optB88-vdW run on orthorhombic Cu2CsI3 (Cmcm) finished: computed min. direct gap = 1.81 eV
optB88-vdW run on tetragonal Sn2ZnSr2OS6 (P-421m) finished: ΔH_f = -1.34 eV per atom
optB86b-vdW run on pyrophanite (TiMnO3) (R-3) finished: lattice constant a = 5.107 angstrom, unit cell dimension c = 14.171 angstrom [lab value: a = 5.139, c = 14.283 Å (diffraction)]
r2SCAN+U run on Ni2Mo3O8 (P63mc) finished: lattice constant a = 5.745 angstrom, unit cell dimension c = 9.937 angstrom [lab value: a = 5.747, c = 9.863 Å (15 K, neutron powder diffraction)]
PBE run on B2 ZnTm finished: bulk modulus B_0 = 66 GPa [lab value: bulk modulus = 70.7 GPa (300 K)]
SCAN run on Zr2La2O7 pyrochlore finished: ΔH_f = -3.85 eV per atom [lab value: formation enthalpy = -4102 kJ/mol (powder, 298 K, high-temperature oxide melt drop solution calorimetry)]
rVV10 run on beta-Na2S2 finished: computed E_gap = 1.07 eV
RPBE run on Al2Be3Si6O18 beryl finished: V/N = 12.2 Å³/atom [lab value: volume = 11.64 Å³/atom (diffraction)]
MS2 run on tetragonal ErPO4 (I41/amd) finished: lattice constant a = 6.828 angstrom, unit cell dimension c = 5.949 angstrom [lab value: a = 6.863, c = 6.007 Å (zircon)]
PBE run on rock-salt SnTe (Fm-3m) finished: ΔH_f = -0.29 eV per atom [lab value: formation enthalpy = -0.314 eV/atom (298 K)]
r2SCAN0 run on tetragonal Mn2BaAs2 (I4/mmm) finished: computed min. direct gap = 2.27 eV
revPBE run on hexagonal Cu2La (P6/mmm) finished: ΔH_f = -0.23 eV per atom
SCAN run on tetragonal scheelite VBiO4 finished: V/N = 12.7 Å³/atom [lab value: VBiO4 (Pbcn): volume = 13.46 Å³/atom (diffraction)]
B3LYP run on InZr2C MAX phase (P63/mmc) finished: bulk modulus B_0 = 119 GPa [lab value: bulk modulus = 127 GPa (211 MAX phase, hexagonal, powder, high-pressure XRD in DAC)]
RPBE run on B1 BaS finished: bulk modulus B_0 = 37 GPa [lab value: bulk modulus = 55.6 GPa]
AM05 run on tetragonal Hg2Pt (P4/mmm) finished: lattice constant a = 4.734 angstrom, unit cell dimension c = 2.922 angstrom [lab value: a = 4.68, c = 2.91 Å]